First-principles data

Q: What does HISS give for the (1 0 0) facet of Rb₂AgBiCl₆ (I4/m, no. 87) (3.7 Å slab)?
A: The calculated band gap is 1.28 eV.

Task: estimate the HSE06 result for the (1 1 0) facet of Sc₃Ru₂Cu (P4/mmm, no. 123) (6.8 Å slab).
Answer: calculated band gap 0.00 eV

Q: What does HSEsol give for the (110) surface of Sc4HfPd5 (P4/mmm) (9.2 Å film)?
A: The calculated band gap is 0.00 eV.

Q: What does HSE12s give for the (010) surface of Y2IrNi (Amm2) (7.7 Å film)?
A: The calculated band gap is 0.00 eV.

Q: What does DD-r2SCANH give for SrTiO₃ (R3m, no. 160)?
A: The calculated band gap is 4.03 eV.
In experiments on SrTiO3 (Pm-3m), the band gap is 3.2 eV (powder, photoelectrochemical photocurrent spectrum).

Task: estimate the HSE06 result for the (1 0 0) facet of Nb₂Fe (I4/mcm, no. 140) (9.0 Å slab).
Answer: calculated band gap 0.00 eV

Q: What does LDA+U give for MgNd2Ni2 (P4/mbm)?
A: The calculated band gap is 0.00 eV.

Q: What does HSE06 give for the (010) surface of HgZn2SSe2 (Cm) (4.0 Å film)?
A: The calculated band gap is 2.88 eV.

Q: What does r2SCAN give for Co₂Ni₃Cu₂ (I4mm, no. 107)?
A: The calculated band gap is 0.00 eV.

Q: What does LDA give for a thin film exposing the (110) face of Sc₂ZrZn (~9 Å thick, indexed on the ordered crystal's axes, outermost Sc replaced by Al)?
A: The calculated band gap is 0.00 eV.

Q: What does r2SCAN give for the (1 1 0) facet of Ta₂SnO₆ (C2/m, no. 12) (14.1 Å slab) (remark: doubtful: the cells may differ in a second way, such as a distortion that only some of them made, so their differences needn't come from the stated change)?
A: The calculated band gap is 2.84 eV.

Task: estimate the HISS result for Ba₂RhNi₂ (R3̄m, no. 166).
Answer: calculated band gap 0.00 eV

Task: estimate the HSE06 result for the (0001) facet of Ni₂Sn₃ (P6₃/mmc, no. 194) (12.4 Å slab).
Answer: calculated band gap 0.00 eV

Q: What does HSE03 give for the (010) surface of In2GaAlS6 (C2/c) (7.8 Å film)?
A: The calculated band gap is 1.76 eV.

Q: What does HSE06 give for the (0 1 0) facet of TiWNi₂Si₂ (P2₁/m, no. 11) (7.2 Å slab)?
A: The calculated band gap is 0.00 eV.

Q: What does HSE12 give for a thin film exposing the (110) face of Fr₂Se (thickness of about 15 Å, with substitution of the outermost Fr by Rb)?
A: The calculated band gap is 2.27 eV.

Task: estimate the r2SCAN result for FePd2Zn (P4/mmm).
Answer: calculated band gap 0.00 eV

Q: What does r2SCAN give for the (112̄0) facet of AlSnS₂ (R3̄m, no. 166) (5.2 Å slab)?
A: The calculated band gap is 0.00 eV.

Q: What does HSE06 give for Ba2UMnS2O4 (I4/mmm)?
A: The calculated band gap is 2.52 eV.

Q: What does r2SCAN+D3(BJ) give for HfVN2 (P4/mmm)?
A: The calculated band gap is 0.00 eV.

Task: estimate the HSE06 result for ordered Mg₀.₇₅Hg₀.₂₅Se (P4̄3m, no. 215).
Answer: calculated band gap 2.34 eV

Task: estimate the HSEsol result for LaY₂B₆ (R3̄m, no. 166).
Answer: calculated band gap 0.00 eV

Q: What does HSE12 give for the (1 1 0) facet of B2 ScPt (13.8 Å slab)?
A: The calculated band gap is 0.00 eV.
Measurements on bulk ScPt (CsCl type, Pm-3m) find a band gap of 0 eV (a metal, no gap).

Q: What does HSE06 give for the (11-20) surface of Ta2W3Mo4 (P-3m1) (8.9 Å film)?
A: The calculated band gap is 0.00 eV.

Q: What does HSE06 give for the (112̄0) facet of MoN₂ (P6̄m2, no. 187) (11.5 Å slab)?
A: The calculated band gap is 0.00 eV.

Q: What does HISS give for the (1 0 0) facet of Mg₆CuZn (I4/mmm, no. 139) (4.4 Å slab)?
A: The calculated band gap is 0.00 eV.

Q: What does WC give for Ni₃Ge (I4/mmm, no. 139)?
A: The calculated band gap is 0.00 eV.

Task: estimate the HSEsol result for the (1 0 0) facet of Ca₂CdAsSb (Cmc2₁, no. 36) (8.8 Å slab).
Answer: calculated band gap 1.07 eV

Q: What does HSE06 give for Pb3Se2Te (P2/m)?
A: The calculated band gap is 0.61 eV.

Task: estimate the HSE06 result for the (0 0 1) facet of CuIn₂Sb₂ (P2₁/c, no. 14) (8.4 Å slab).
Answer: calculated band gap 0.00 eV

Task: estimate the PBEsol result for a (110) film of Au8Sb (about 13 Å thick, with Cu for the outermost Au).
Answer: calculated band gap 0.00 eV

Task: estimate the HSE06 result for the (0 1 0) facet of RbAgH₂Br₄ (I222, no. 23) (8.1 Å slab).
Answer: calculated band gap 4.62 eV